As measured, NaCl (Fm-3m) has a shear modulus of 15 GPa (halite), a Young's modulus of 40.1 GPa, a Poisson's ratio of 0.25 (cubic, polycrystal, 293 K), a C11 of 48.7 GPa (single crystal, 300 K) and a C12 of 12.88 GPa (NaCl type, single crystal, 300 K). Within RPBE, rocksalt NaCl is found to have an isotropic shear modulus of 12.4 GPa, an isotropic Young's modulus of 30.7 GPa, a Poisson's ratio of a randomly oriented polycrystal of 0.242, an elastic tensor component C11 of 36.8 GPa, an elastic tensor component C12 of 11.3 GPa and an elastic tensor component C13 of 11.3 GPa. When AlN (F-43m) is measured, a = 4.38 Å (zincblende). Within LAK, zincblende AlN is found to have a lattice constant a of 4.379 Å. In the lab, Ni3Al (Pm-3m) shows an ordered moment of 0.075 μB (cubic Cu3Au type (L1_2), for Ni, magnetisation). Within LAK, gamma′-Ni3Al (space group Pm-3m) is found to have a Ni spin moment of 0.49 Bohr magnetons. In the lab, GdAl2 (Fd-3m) shows a saturation moment per atom of 2.277 μB (pendulum magnetometer). GdAl2 (space group Fd-3m) was studied in r2SCAN+rVV10, where its net magnetization equals 2.53 μB per atom. rocksalt SmTe (space group Fm3̄m) (explicit 4f valence electrons) was studied in DFT-r2SCAN, where its Sm spin moment equals 5.83 Bohr magnetons. In experiments on CaMgSi2O6 (C2/c), the formation enthalpy is -3210.8 kJ/mol (diopside, 298.15 K). Within r2SCAN+D3, diopside (CaMgSi₂O₆) is found to have a formation energy per atom of -3.24 eV/atom. In experiments on CaCO3 (R-3c), the bulk modulus is 73.3 GPa (calcite, single crystal, 298 K, adiabatic). Within PBEsol, Reuss's bound at 300 K, on the crystal relaxed again in that, calcite (CaCO₃) is found to have a bulk modulus B of 74 GPa. Experiment gives BP (F-43m) a = 4.538 Å (sphalerite, 298 K, low-temperature form). Within BEEF-vdW, zincblende BP is found to have a lattice constant a of 4.548 Å. Experiment gives TiMn2 (P63/mmc) a volume of 13.27 Å³/atom (diffraction). TiMn₂ Laves phase was studied in PBE0, where its volume equals 16.7 A^3/atom. TlTiO(PO4) (space group Pna21) was studied in revPBE+D3 (remark: D3 may have made this false; of the electrons alone, at long wavelengths), where its optical index n equals 2.11 and its birefringence equals 0.0764. Within PBE0, YNiC₂ (space group Amm2) is found to have a volume of 12.0 A^3/atom. Experimentally, CsB3O5 (P212121) has an optical gap of 7.42 eV (absorption edge). CsB₃O₅ (space group P2₁2₁2₁) (at the r²SCAN equilibrium geometry) was studied in r2SCAN0, where its computed energy band gap equals 8.29 eV. Experiment gives Cs2TeBr6 (Fm-3m) a = 10.869 Å (powder, synchrotron X-ray diffraction). Within rev-vdW-DF2, vacancy-ordered double perovskite Cs₂TeBr₆ is found to have a lattice constant a of 10.900 Å. Within HSEsol, CsCl-type LaAg (space group Pm3̄m) is found to have a formation energy per atom of -0.26 eV/atom. Within DFT-r2SCAN, celestine (SrSO₄) is found to have an electronic dielectric constant of 2.68. MnGeAs2 (space group I-42d) was studied in optB88-vdW, where its Mn spin moment equals 3.69 Bohr magnetons. Within MS2, lacunar spinel AlV₄S₈ (space group F4̄3m) is found to have a volume of 18.2 A^3/atom. As measured, TmPt3 (Pm-3m) has a volume of 16.48 Å³/atom (diffraction). Within r2SCAN0, L12 TmPt₃ is found to have a volume of 16.4 A^3/atom. Experiment gives ThO2 (Fm-3m) a C44 of 79.7 GPa (fluorite, single crystal). ThO2 (space group Fm-3m) was studied in r2SCAN+D4, where its elastic tensor component C33 equals 375 GPa, its elastic tensor component C44 equals 77.7 GPa and its elastic tensor component C66 equals 77.7 GPa. In the lab, CuBr (F-43m) shows a band gap of 2.96 eV (sphalerite, 298 K). Within HISS, gamma-CuBr (at the r²SCAN equilibrium geometry) is found to have a computed E_g^dir of 2.82 eV. Within PBE+D3, Cs₂Sb (space group Pnma) is found to have a formation energy per atom of -0.43 eV/atom. When KMnF3 (Pm-3m) is measured, the bulk modulus is 64.89 GPa (cubic perovskite, 298 K, adiabatic, from single-crystal elastic constants, ultrasonic pulse). cubic perovskite KMnF₃ was studied in revTPSS, where its bulk modulus B equals 64 GPa. Mg₁₀Si₃O₁₄(OH)₄ (space group Pnn2) was studied in revTPSS, where its elastic tensor component C33 equals 275 GPa, its elastic tensor component C44 equals 87.2 GPa and its elastic tensor component C66 equals 87.3 GPa. In experiments on Sr(NO3)2 (Pa-3), the refractive index is 1.588 (single crystal, at 589 nm, 298 K). Within DFT-PBEsol, Sr(NO₃)₂ (space group Pa3̄) (remark: of the electrons alone, at long wavelengths) is found to have an optical index n of 1.62 and a birefringence of 0.000.